Computed values

When RbBe2B2O4(BO3) (Pmn21) is measured, the volume is 11.51 Å³/atom (293 K, diffraction). We ran r2SCAN on orthorhombic RbBe2B2O4(BO3) (space group Pmn2_1) and found that its mean atomic volume is 11.5 Å³/atom.

Experimentally, Fe2TiO5 (C2/c) has a volume of 10.43 Å³/atom (diffraction). We ran r²SCAN+U on orthorhombic Fe2TiO5 (space group Cmc2_1) and found that its mean atomic volume is 11.4 Å³/atom.

When tetragonal NbFe2Pd (space group P4/mmm) is calculated with r2SCAN, the mean atomic volume is 13.8 Å³/atom.

We ran r2SCAN on orthorhombic MoNi5Pt6 (space group Immm) and found that its mean atomic volume is 13.4 Å³/atom.